First-principles data

| Compound | Symmetry | Case | Theory | Remark | Result | experiment |
|---|---|---|---|---|---|---|
| MoWN₂ | P3m1, No. 156 | [112̄0] axis strained uniaxially by +3.6% | r2SCAN | - | density of states N(E) averaged over approximately EF ± 0.2 eV 0.340 states/eV per atom | - |
| AlB₃N₂As₂ | Pmm2, No. 25 | 6 GPa | GW (G0W0@PBE) | - | theoretical smallest direct gap 0.820 eV | - |
| rutile SnO2 | P42/mnm | - | GW (G0W0@PBE) | - | theoretical smallest direct gap 1.931 eV | band gap 3.8 eV (rutile, powder, UV-vis-NIR diffuse reflectance) |
| MgSiO3 | Pbcn | -2.4% biaxial strain in the (001) plane | PET-OMAD-S+D3(BJ) (machine-learned potential) | - | strain energy 9.759 meV/atom; average in-plane stress (σxx + σyy)/2 (tensile > 0) -6.343 GPa | - |
| GaB₂As₃ | P3m1, No. 156 | - | LDA | - | average volume per atom 16 Å^3/atom | - |
| CdTe | I4/mmm, No. 139 | - | r2SCAN | doubtful | density of states N(E) averaged over approximately EF ± 0.4 eV 0.291 states/eV per atom | - |
| Bi3Te2Se | P3m1 | -2.4% biaxial strain in the (0001) plane | PBEsol+D3 | doubtful: the gap is so narrow that the bands may be crossed or inverted | theoretical VBM–CBM gap 0.1 eV | - |
| AlSc₅N₆ | C2/m, No. 12 | - | r2SCAN | - | formation enthalpy -2.0 eV/atom | - |